Computed values

RbCu4Te3 [P4/mmm] was studied in PBEsol, where its formation energy equals -0.23 eV per atom.

Within LDA, CrPdOSe [Pm] (-1.5% uniaxial strain along [100]) is found to have a volume of 13.4 Å³ per atom.

rhombohedral PbZnSe2 [R-3m] (-2.4% biaxial strain in the (0001) plane) was studied in revPBE+D3(BJ) (remark: doubtful), where its density of states within about 0.2 eV of the Fermi level equals 0.061 states/eV per atom.

Within Stillinger-Weber (force field), rhombohedral CdHgSeTe [R3m] (at 2 GPa) is found to have a volume of 29.4 Å³ per atom.

Within PBE, tetragonal Sc3Fe4IrC2 [P4/mbm] is found to have a formation energy of -0.13 eV per atom.

beta-Li3PO4 (+0.8% uniaxial strain along [001]) was studied in rSCAN, where its mean electron effective mass equals 0.60 electron masses.

tetragonal GaAl2PAs2 [I-4m2] was studied in PBE, where its transverse speed of sound in a polycrystal equals 3.385 km/s and its elastic Debye temperature equals 395.2 K.

trigonal CdSiAs2 [P3m1] (at 2 GPa) was studied in LDA, where its lattice constant a equals 3.959 Å, its lattice constant c equals 6.729 Å, its density equals 5.278 g/cm³ and its mean distance to the nearest neighbour equals 2.369 Å. As measured, CdSiAs2 (chalcopyrite, I-42d) at ambient pressure has a density of 5.117 g/cm³ (X-ray).

Within PBEsol, Cs3LuCl3Br3 [R3m] (at 1 GPa) is found to have a calculated band gap of 4.43 eV.

Within PBE+D3(BJ), 1T''-NbTe2 is found to have a density of states at the Fermi level of 0.405 states/eV per atom.

A two-dimensional crystal of MnBi2Te4 (-0.8% biaxial strain in its plane) was studied in SevenNet-0 (machine-learned potential), where its energy relative to the unstrained cell equals 0.695 meV/atom and its mean in-plane stress, positive in tension equals -0.610 N/m.

Within rev-vdW-DF2, hexagonal CaMnCo10 [P6/mmm] is found to have a net magnetic moment of 1.65 μB per atom.

double perovskite La2CrFeO6 [R-3] (-3% uniaxial strain along [0001]) was studied in PBE (remark: not the ground state), where its density of states within about 0.2 eV of the Fermi level equals 0.617 states/eV per atom, its spin polarisation near the Fermi level equals 15.65 %, its largest spin moment on one atom equals 3.813 μB, its energy relative to the unstrained cell equals 7.302 meV/atom and its uniaxial stress, positive in tension equals -6.172 GPa.

Within PBE, Sn4SiGe5 [Imm2] is found to have a formation energy of 0.07 eV per atom.

Within PBEsol, monoclinic PtRu3GeSi3 [Pm] is found to have a volume of 13.9 Å³ per atom.

orthorhombic HfO2 [Pbca] (+0.8% biaxial strain in the (001) plane) was studied in HSE06@PBE, where its calculated band gap equals 5.81 eV. When unstrained HfO2 (monoclinic, P21/c) is measured, the band gap is 5.8 eV.

Within PBEsol, orthorhombic Ba2ScTaO6 [Pmm2] is found to have a density of 7.167 g/cm³, a mean distance to the nearest neighbour of 2.155 Å, a lattice constant a of 4.083 Å, a lattice constant b of 8.274 Å, a lattice constant c of 4.091 Å and a mean distance from the Sc site to its 5 nearest neighbours of 2.073 Å.

tetragonal K2HgO2 [I4/mmm] (-1% uniaxial strain along [110]) was studied in PBEsol, where its volume equals 21.0 Å³ per atom. Experiment gives unstrained K2HgO2 (I4/mmm) a volume of 21.47 Å³/atom (diffraction).

tetragonal Li3Sb [P4/mmm] was studied in PBEsol (remark: without LO-TO splitting), where its highest zone-center phonon frequency equals 373 cm⁻¹.

Within LDA, tetragonal Fe2CoNi [P4/mmm] is found to have a volume of 10.1 Å³ per atom.

cubic SrHfO3 [Pm-3m] (+0.8% uniaxial strain along [110]) was studied in SevenNet-0 (machine-learned potential), where its volume equals 14.3 Å³ per atom.

Within EAM (force field), orthorhombic TiMo2 [Fmmm] (+1.5% biaxial strain in the (010) plane) is found to have an energy relative to the unstrained cell of 7.992 meV/atom and a mean in-plane stress, positive in tension of 5.123 GPa.

hexagonal Nb2CAl [P6_3/mmc] (on the lattice of Nb2CSn) was studied in LAK, where its density of states within about 0.2 eV of the Fermi level equals 0.460 states/eV per atom.

Within PBEsol, orthorhombic ordered W0.5Mo0.5O3 [Amm2] (-2% biaxial strain in the (001) plane) (remark: without LO-TO splitting) is found to have a highest zone-center phonon frequency of 1023 cm⁻¹.